Simulation summary

| Compound | Space group | System | Theory | Remark | Result | lab value |
|---|---|---|---|---|---|---|
| strontium cadmium oxide (Sr2CdO3) | #164 | - | LDA | doubtful: it includes the strain energy of another functional's geometry | E_form -2.50 eV/atom | - |
| strontium gold germanide (SrAu2Ge2) | #129 | - | HSE12s | - | DOS within ~0.2 eV of E_F 0.371 states/eV per atom | - |
| BaSr2Mg2In2 | R-3m | (11-20) surface, 13.0 Å film | HSE | - | DOS within ~0.2 eV of E_F 0.548 states/eV per atom | - |
| Y3GeTe2 | #164 | (11-20)-oriented surface, 8.5 Å thick | SCAN+rVV10 | - | work function 3.39 eV | - |
| strontium zinc phosphide (SrZn2P2) | #164 | (11-20)-oriented surface, 6.1 Å thick | GGA-PBEsol | - | ionization energy 3.92 eV | SrZn2P2 (P-3m1): ionisation energy = 5 eV (powder, photoelectron yield spectroscopy) |
| platinum aluminum germanide (Pt7AlGe2) | #139 | (100)-oriented surface, 6.0 Å thick | HSE | - | DOS within ~0.2 eV of E_F 0.250 states/eV per atom | - |
| La2YAg6Al6 intermetallic | #69 | - | TM | - | DOS within ~0.4 eV of E_F 0.556 states/eV per atom | - |
| FePd2Ni6 intermetallic | #12 | - | MACE-MPA-0 (machine-learned potential) | without LO-TO splitting | highest optical phonon frequency at Γ 243 cm^-1 | - |
| NbMo2Pt intermetallic | #40 | - | r2SCAN+SOC | - | DOS within ~0.2 eV of E_F 1.086 states/eV per atom | - |
| ordered Al1.5Ga0.5S3 | #8 | - | SevenNet-0 (machine-learned potential) | - | E_form -0.95 eV/atom | - |
| Co4Ge6SnSi | Cm | - | r²SCAN | - | theoretical density 7.816 g/cm³; avg. NN distance r_NN 2.430 Å; unit cell dimension a 5.657 Å; b-axis length 10.87 Å; unit-cell parameter c 5.655 Å; cell angle beta (conventional cell) 91.45 deg | - |
| AlIn2NAs2 | #156 | (11-20)-oriented surface, 3.9 Å thick | GGA-PBEsol | - | theoretical direct band gap 1.634 eV | - |
| YAg8 intermetallic | #139 | (110)-oriented surface, 18.6 Å thick | HISS | - | work function 4.08 eV | - |
| Y4Pd2Ag | R-3m | (10-11) surface, 12.6 Å film | GGA-PBEsol | - | DOS within ~0.2 eV of E_F 0.823 states/eV per atom | - |
| Ta2NbWC2 | P3m1 | (11-20) surface, 4.6 Å film | vdW-DF3-opt2 | - | DOS within ~0.2 eV of E_F 0.817 states/eV per atom | - |
| rubidium silver mercury selenide (RbAgHgSe2) | #119 | - | PET-MAD-S 1.6 (machine-learned potential) | - | compression modulus 25 GPa | - |